MACE-MPA-0 (machine-learned potential) predicts that BiLi6SbO8 (P2) has a formation energy of -1.84 eV per atom. PET-OMat-S (machine-learned potential) gives In2BiLaO6 (P-3m1) (-2.4% (0001) biaxial strain) an energy relative to the unstrained cell of 10.57 meV/atom and a mean in-plane stress, positive in tension of -4.638 GPa. SevenNet-l3i5 (machine-learned potential) gives MnCrSe2 (P4/mmm) a shear modulus (Hill average) of 25.28 GPa, a Young's modulus (Hill average) of 63.16 GPa, an elastic constant C11 of 77.05 GPa, an elastic constant C12 of 38.97 GPa, an elastic constant C13 of 14.75 GPa and an elastic constant C33 of 87.47 GPa. PBE gives Zn2CdMgO4 (Pm) (+0.8% (001) biaxial strain) a volume of 13.5 Å³ per atom. PBEsol predicts that TiSiO4 (C2) (+2% (010) biaxial strain) (remark: doubtful) has a hole mass (harmonic mean over directions) of 1.981 m_e. Experiment gives SiO2 (phase not stated) a band gap of 9.0 eV (indirect). HSE06@PBE gives SiO2 (C2) a calculated band gap of 7.54 eV. PBEsol+U gives Ti2NiMgO6 (R3) (-1% (0001) biaxial strain) a largest spin moment on one atom of 1.738 μB. WC predicts that GaBAsSb (Immm) has a density of states within about 0.2 eV of the Fermi level of 0.415 states/eV per atom and a mean Fermi velocity of 9.408 10⁵ m/s. In the lab, unstrained FeCo (Pm-3m) shows a volume of 11.66 Å³/atom (diffraction). LDA predicts that FeCo (P-6m2) (uniaxial strain ε = +2% along [0001]) (remark: doubtful) has a volume of 9.7 Å³ per atom. PBE gives vacancy-ordered double perovskite PtK2I6 (Fm-3m) (remark: doubtful) a hole mass (harmonic mean over directions) of 0.860 m_e. HSE06@PBE predicts that SrHfCO (R3m) (-2.4% biaxial strain in the (0001) plane, other dimensions held) has a calculated band gap of 1.60 eV. PBE+U gives NiTlSrF6 (P-31c) a magnetic moment of 0.00 μB per atom.